Crystal	Symmetry	Case	Functional	Remark	Result	observed
WMo2C3	P-6m2, #187	ε_[1-100] = -2%, uniaxial	r²SCAN	-	volume 10.3 Å³/atom	-
FeBr3	R-3, #148	ε_biax = -2.4% in the (0001) plane	rVV10	-	largest spin moment on one atom 3.586 μB; energy relative to the unstrained cell 5.632 meV/atom; mean in-plane stress, positive in tension -1.468 GPa	unstrained FeBr3 (R-3): ordered moment 4.9 μB (single crystal, for Fe, 4.8 K, single-crystal neutron diffraction)
ordered Si1.5Ge0.5C	I-4m2, #119	-	revPBE	-	density of states within about 0.2 eV of the Fermi level 0.204 states/eV per atom	-
LuNbSe4	P-6m2	+1% biaxial strain in the (0001) plane	GGA-PBE	-	density of states within about 0.2 eV of the Fermi level 1.114 states/eV per atom	-
Li4HfCO6	C2	-	r2SCAN+rVV10	doubtful	hole mass (harmonic mean over directions) 2.350 m_e	-
purple gold (AuAl2)	-	-	rSCAN	-	density of states within about 0.2 eV of the Fermi level 0.289 states/eV per atom; mean Fermi velocity 11.38 10⁵ m/s	-
ordered Sc0.5In0.5N	P3m1, #156	ε_biax = +0.75% in the (0001) plane	WC	-	calculated smallest direct gap 1.409 eV	-
ordered Hf0.5Zr0.5Cl4	P2, #3	biaxially strained by +2% in the (100) plane, cell otherwise fixed	PBE+D3(BJ)	-	energy relative to the unstrained cell 0.260 meV/atom; mean in-plane stress, positive in tension 0.416 GPa	-
SnHfO2S	P4/mmm, #123	-	GGA-PBEsol	-	mean electron mass 0.12 m_e	-
zinc-blende Si0.5Ge0.5	F-43m, #216	ε_biax = +2.4% in the (110) plane	PET-OMAD-S (machine-learned potential)	-	energy relative to the unstrained cell 11.98 meV/atom; mean in-plane stress, positive in tension 3.716 GPa	-
stannite Ag2ZnSnS4	-	[110]–[001] shear strain: +1.8%	SevenNet-l3i5+D3(BJ) (machine-learned potential)	without LO-TO splitting	top optical phonon 324 cm-1	-
Hf6BSn2	P-62m, #189	-	GGA-PBE	-	density of states within about 0.2 eV of the Fermi level 0.471 states/eV per atom	-
ordered GaTe0.25Se0.75	P2/m, #10	ε_biax = +1.5% in the (001) plane	PBE+D3(BJ)	-	energy relative to the unstrained cell 3.273 meV/atom; mean in-plane stress, positive in tension 1.429 GPa	-
K2NiGaF7	Imma, #74	-	PBE+U	-	energy of formation -2.88 eV/atom	-
Cd4S3Te	P3m1	-	r²SCAN	-	lowest optical phonon at the zone centre (negative if imaginary) 25.98 cm⁻¹	-
ordered AlP0.25As0.75	P-4m2, #115	-	PBE+D3(BJ)	-	energy of formation -0.48 eV/atom	-
Eu3Ni6Si2	Im-3m, #229	-	PBE+U	-	largest spin moment on one atom 6.730 μB	-
HCoO2	Pmn21	on the lattice of HFeO2	r²SCAN	-	calculated band gap 0.66 eV	-
Pt2Mo-type VNi2	-	+2% axial strain along [100] at fixed cross-section	GGA-PBEsol	without LO-TO splitting	top optical phonon 268 cm-1	-
InGa7Se7S	P3m1, #156	ε_[11-20] = +2%, uniaxial	SevenNet-0+D3(BJ) (machine-learned potential)	-	volume 25.3 Å³/atom	-
K2S2O4ClF	Pm	-	GGA-PBEsol	doubtful	hole mass (harmonic mean over directions) 0.671 m_e	-
ordered Mg0.25Zn0.75O	P3m1, #156	ε_biax = -1% in the (0001) plane	DFT-LDA	-	volume 11.4 Å³/atom	-
Al2AsP	R3m	+0.5% biaxial strain in the (11-20) plane	GGA-PBE	-	energy relative to the unstrained cell 0.545 meV/atom; mean in-plane stress, positive in tension 0.784 GPa	-
ordered In0.5Ga0.5P	P3m1, #156	-	PBE+D3(BJ)	-	volume 23.0 Å³/atom	-
Li2TaNbO6	R3, #146	-	RPBE	-	calculated band gap 3.57 eV	-
KAlTi2O6	Amm2, #38	-	GGA-PBEsol	-	mean electron mass 2.22 m_e	-
In4PAs2Sb	Pm, #6	-	GGA-PBE	without LO-TO splitting	top optical phonon 281 cm-1	-
La3Mn3Al2C2	P-4m2, #115	at 12 gigapascals	GGA-PBEsol	-	density of states within about 0.2 eV of the Fermi level 0.780 states/eV per atom; spin polarisation near the Fermi level 0.82 %; largest spin moment on one atom 2.377 μB	-
CdMn2ZnTe4	R3m, #160	ε_[11-20] = +1.6%, uniaxial	PW91	doubtful	mean electron mass 0.79 m_e	-
rock-salt LaSb	-	-	MACE-MPA-0 (machine-learned potential)	-	longitudinal speed of sound in a polycrystal 3.869 km/s; transverse speed of sound in a polycrystal 2.267 km/s; elastic Debye temperature 228.0 K	Debye temperature 190 K (NaCl type, single crystal)
VCr3C4	Pmmm, #47	-	PET-OMat-S (machine-learned potential)	-	energy of formation -0.03 eV/atom	-
RbRe2O6	Fd-3m, #227	-	r²SCAN	-	net moment 0.33 μB/atom	-